Simulation summary

crystal; space group; case; experimental value; functional; result
As1 Ge1 Se1; Pnna, orthorhombic; +1.5% biaxial strain in the (001) plane; "As1 Ge1 Se1 (Pnna): a = 5.062, b = 10.117, c = 11.687 Å (diffraction, on the paper's own axes); unstrained As1 Ge1 Se1 (Pnna): density = 5.03 g/cm³ (X-ray density, X-ray diffraction)"; r2SCAN+D3(BJ); "a-axis lattice constant 5.158 angstrom; length of lattice vector b 10.33 angstrom; c-axis length 11.71 angstrom; ρ 4.824 g/cm³; avg. NN distance rNN 2.402 angstrom; shortest bond length from Ge to its first coordination sphere 2.364 angstrom"
Na3LuCl6; R3; -; -; DFT-HSE06; "a-axis lattice constant 6.962 angstrom; c-axis length 18.73 angstrom; ρ 2.893 g/cm³; avg. NN distance rNN 2.656 angstrom"